DFT results

| compound | space group | system | theory | remark | volume [Å³/atom] | experimental value |
|---|---|---|---|---|---|---|
| 9R Cu | - | - | vdW-DF-cx | - | 11 | Cu (Fm-3m): volume 11.81 Å³/atom (diffraction) |
| Al1 Cs1 S2 | No. 15 | +2.4% strain applied along the [010] axis | PBEsol | - | 30 | - |
| Au1 Si1 Sn2 Sr1 | No. 107 | - | PBEsol | - | 24 | - |
| Ag1 Al1 Hg2 S2 Se2 | No. 8 | - | PBEsol | - | 25 | - |
| Mg1 Se2 Zn1 | No. 166 | -2.4% (10-10) biaxial strain | SevenNet-l3i5 (machine-learned potential) | - | 20 | - |
| Ta3Mg | P4/mmm | - | PBEsol | - | 18 | - |
| Co3 Mo1 Ru3 Ti1 | No. 115 | - | r²SCAN-L | - | 13 | - |
| Cu1 Se2 Y1 | No. 156 | - | PBEsol | - | 22 | - |
| Au2 Cd1 Ge1 Te4 | No. 121 | - | HSE12s | - | 32 | - |
| Janus SnSSe | P3m1 | - | r²SCAN+rVV10 | - | 25 | - |
| Te3 Ti2 | No. 166 | - | rVV10 | - | 27 | - |
| α-Si₃N₄ | - | +4.5% (11-20) biaxial strain | r2SCAN | - | 11 | unstrained Si3N4 (P31c): volume 10.49 Å³/atom (diffraction) |
| Ge5 S4 Te1 | No. 119 | - | HISS | doubtful: it relaxed to a cell whose proportions differ from the given one's by over 8% | 23 | - |
| C1 Ti3 Zn1 | No. 221 | - | PBEsol | - | 14 | - |
| Al1 Ca2 Na1 S4 | No. 121 | - | PBEsol | - | 25 | - |
| Cu1 La1 O2 | No. 194 | - | PBEsol | - | 18 | Cu1 La1 O2 (R-3m): volume 18.10 Å³/atom (diffraction) |